compound  symmetry  system  experiment  theory  remark  result
VSnS$_{4}$  P3m1, trigonal  -  -  HSE06  -  calculated E$_{g}$ 0.27 eV
Sc$_{2}$InN$_{3}$  P-3m1, trigonal  -2% biaxial strain in the (10-10) plane  -  r²SCAN+D3(BJ)  doubtful  CBM effective mass 0.55 m_0
Ta$_{2}$PdS$_{6}$  C2/m, monoclinic  -  -  PBE  -  DOS near E$_{F}$ (about ±0.2 eV) 0.131 states/eV per atom
GeSi3  P-4m2  +1% biaxial strain in the (100) plane  -  PBE  -  strain energy per atom 2.445 meV atom⁻¹; half-trace of the in-plane stress tensor (compression negative) 1.833 GPa
bismuth sulfide  R-3m, rhombohedral  -0.75% biaxial strain in the (0001) plane  -  r²SCAN+D3(BJ)  -  strain energy per atom 1.066 meV atom⁻¹; half-trace of the in-plane stress tensor (compression negative) -0.824 GPa
potassium hexabromostannate  P2$_{1}$/c, monoclinic  -  formation enthalpy = -1214 kJ/mol (at 298 K, by solution calorimetry)  PW91  doubtful: it includes the strain energy of another functional's geometry  ΔE$_{f}$ -1.31 eV/atom
Sn$_{6}$MgZnO$_{8}$  -  ultrathin sheet, +4% biaxial strain in its plane  -  WC  -  calculated E$_{g}$ 2.34 eV
KLaSi$_{4}$  Pmmm, orthorhombic  +1% biaxial strain in the (100) plane  -  PBE  -  atomic volume 23.3 Å^3/atom
AgCu$_{2}$Sn  Pmmn, orthorhombic  -  -  PBE  doubtful: it includes the strain energy of another functional's geometry  ΔE$_{f}$ 0.05 eV/atom
CaCH$_{2}$S$_{3}$Cl  C2/m, monoclinic  -  -  PBEsol  -  density 2.045 g/cm^3; average nearest-neighbour interatomic distance 1.755 Å; lattice constant a 11.10 Å; unit-cell parameter b 8.889 Å; cell length c 8.131 Å; β angle of the conventional unit cell 131.2 degrees
alpha-lithium nitride  -  +2% biaxial strain in the (0001) plane, other dimensions held  -  PBE  without LO-TO splitting  highest Γ-point phonon frequency 669 cm⁻¹
Ru$_{3}$Co$_{2}$Ga$_{5}$  R-3m, rhombohedral  +1.5% biaxial strain in the (0001) plane  -  PBE  -  strain energy per atom 5.701 meV atom⁻¹; half-trace of the in-plane stress tensor (compression negative) 4.941 GPa